DFT results

TaRh2 [Cmmm] (-1.6% biaxial strain in the (001) plane) was studied in r²SCAN (remark: without LO-TO splitting), where its highest Γ-point phonon frequency equals 245 1/cm.

Within GGA-PBEsol, SrZnAsF [No. 129] (remark: without LO-TO splitting) is found to have a highest Γ-point phonon frequency of 292 1/cm.

Rh10SnPb [No. 12] (+2% strain along the [100] axis, no transverse cell relaxation) was studied in r²SCAN (remark: without LO-TO splitting), where its highest Γ-point phonon frequency equals 211 1/cm.

Within GGA-PBEsol, BaAu2SnS2Se2 [C2] (remark: without LO-TO splitting) is found to have a highest Γ-point phonon frequency of 319 1/cm.

Within PET-OMat-S (machine-learned potential), B4N3P [No. 6] (remark: without LO-TO splitting) is found to have a highest Γ-point phonon frequency of 1077 1/cm.

ScPb2NbO6 [No. 38] was studied in r²SCAN (remark: without LO-TO splitting), where its highest Γ-point phonon frequency equals 742 1/cm.

Within GGA-PBEsol, Lu3InS [No. 221] (remark: without LO-TO splitting) is found to have a highest Γ-point phonon frequency of 431 1/cm.

Within GGA-PBEsol, Pb4SnS4Se [No. 166] (under biaxial strain of -2% in the (0001) plane) (remark: without LO-TO splitting) is found to have a highest Γ-point phonon frequency of 234 1/cm.

In4TeSe2S [No. 6] was studied in HSE06+D3(BJ) (remark: without LO-TO splitting), where its highest Γ-point phonon frequency equals 295 1/cm.

Ga2AlP2As [No. 119] (at 1 GPa) was studied in GGA-PBEsol (remark: without LO-TO splitting), where its highest Γ-point phonon frequency equals 435 1/cm.

Within PET-OMat-S (machine-learned potential), MoAlB4 [No. 191] (-2.4% [1-100] uniaxial strain) (remark: without LO-TO splitting) is found to have a highest Γ-point phonon frequency of 1000 1/cm.

FeCoNi2 [No. 123] was studied in HSE (remark: without LO-TO splitting), where its highest Γ-point phonon frequency equals 298 1/cm.

Cd2Mg4S3Se3 [No. 156] was studied in r²SCAN (remark: without LO-TO splitting), where its highest Γ-point phonon frequency equals 380 1/cm.

Au2AgZn [No. 123] was studied in HISS (remark: without LO-TO splitting), where its highest Γ-point phonon frequency equals 169 1/cm.

SrNa2SiS3Se [No. 8] was studied in PET-MAD-S 1.6 (machine-learned potential) (remark: without LO-TO splitting), where its highest Γ-point phonon frequency equals 514 1/cm.

Within GGA-PBEsol, cinnabar HgTe (under biaxial strain of -1% in the (11-20) plane) (remark: without LO-TO splitting) is found to have a highest Γ-point phonon frequency of 167 1/cm. Experiment gives HgTe (zinc blende, F-43m) a highest zone-centre phonon of 116 cm⁻¹ (film, 1.5 K, resonant Raman scattering).

ZrPt2Ag [No. 139] was studied in HSEsol (remark: without LO-TO splitting), where its highest Γ-point phonon frequency equals 208 1/cm.

VPd3 [Pm-3m] was studied in r²SCAN (remark: not the ground state; without LO-TO splitting), where its highest Γ-point phonon frequency equals 211 1/cm.

Within r²SCAN, Ba2BeN2 [I4/mmm] (remark: without LO-TO splitting) is found to have a highest Γ-point phonon frequency of 1199 1/cm.

Within GGA-PBEsol, CuIn2 [No. 225] (remark: without LO-TO splitting) is found to have a highest Γ-point phonon frequency of 158 1/cm.

FeRu3Ga12 [Amm2] (+3.6% biaxial strain in the (001) plane) was studied in r²SCAN (remark: without LO-TO splitting), where its highest Γ-point phonon frequency equals 341 1/cm.

Within r²SCAN+D3(BJ)-ATM, MgY2F8 [No. 12] (+1.5% [010] uniaxial strain) (remark: without LO-TO splitting) is found to have a highest Γ-point phonon frequency of 615 1/cm.

Within GGA-PBEsol, SnHfSi2O8 [No. 65] (remark: without LO-TO splitting) is found to have a highest Γ-point phonon frequency of 847 1/cm.

Within GGA-PBEsol, BaZrAsPO8 [No. 8] (remark: without LO-TO splitting) is found to have a highest Γ-point phonon frequency of 1124 1/cm.